Nb2WVC4 (P3m1)
functional: PET-OMat-S (machine-learned potential)
elastic stiffness constant C44: 93.82 GPa
isotropic Poisson ratio (VRH): 0.298
aggregate compressional wave velocity V_P: 7.335 km s⁻¹
aggregate shear-wave velocity V_S: 3.931 km s⁻¹
Debye temperature (elastic): 591.0 K

MgZn2O3 (I4/mmm), (001) in-plane biaxial strain of +2.25%
functional: DD-RSH-CAM
theoretical minimum direct band gap: 5.341 eV
experimental value: MgZn2O3 (alloy, P63mc): band gap 3.99 eV (film, optical transmission)

PdAu3Zn4 (P4/mmm)
functional: N12
atomic volume: 15.2 Å^3/atom

LaAu2Si2 (I4/mmm)
functional: r2SCAN
remark: without LO-TO splitting
ω_max(Γ): 416 cm^-1

Zn2SSe (I-42d), (110) in-plane biaxial strain of -0.5%
functional: MACE-MPA-0 (machine-learned potential)
remark: without LO-TO splitting
ω_max(Γ): 290 cm^-1

MgZn4S2Se3 (R3m)
functional: vdW-DF3-opt1
atomic volume: 21.8 Å^3/atom

Au2AgSn2 (P-3m1)
functional: PET-OMAD-S (machine-learned potential)
incompressibility: 78 GPa

Sc2ZnO4 (R3m), at 12 GPa
functional: PBEsol
atomic volume: 11.3 Å^3/atom

Y3NbO7 (Cmcm)
functional: B3LYP
remark: without LO-TO splitting
ω_max(Γ): 916 cm^-1

Hf4AuGaN2 (P-6m2)
functional: r2SCAN
intrinsic resistivity at 300 K: 30.1 μΩ-cm

Pb2SnSeTe2 (C2)
functional: HSE06
cell length a: 4.479 angstrom
b: 6.357 angstrom
lattice parameter c: 13.58 angstrom
crystal density: 7.449 g/cm³
average nearest-neighbor distance: 3.078 angstrom
average distance between Se and its 6 nearest neighbours: 3.112 angstrom

Ag2HgPbSTe3 (Cm)
functional: LDA
remark: without LO-TO splitting
ω_max(Γ): 266 cm^-1

CsAcTeSe (R3m)
functional: LAK
m_e*: 0.59 m₀

Zr2Cu2GeSiP2 (P-4m2)
functional: r2SCAN
ρ_ab (phonon-limited, 300 K): 12.59 μΩ-cm
phonon resistivity ρ_ph parallel to c at T = 300 K: 37.28 μΩ-cm
total EPC strength λ: 0.144
electronic MFP λ_e (T = 300 K): 22.64 nm

AgBr (P42/mnm)
functional: PBEsol
crystal density: 5.136 g/cm³
average nearest-neighbor distance: 2.625 angstrom
cell length a: 7.421 angstrom
lattice parameter c: 4.410 angstrom
average distance between Br and its 4 nearest neighbours: 2.665 angstrom
experimental value: AgBr (rock-salt, Fm-3m): density 6.473 g/cm³

w-BN (P63mc)
functional: non-SCC DFTB (tight binding)
atomic volume: 6.4 Å^3/atom
experimental value: BN (F-43m): volume 5.91 Å³/atom (diffraction)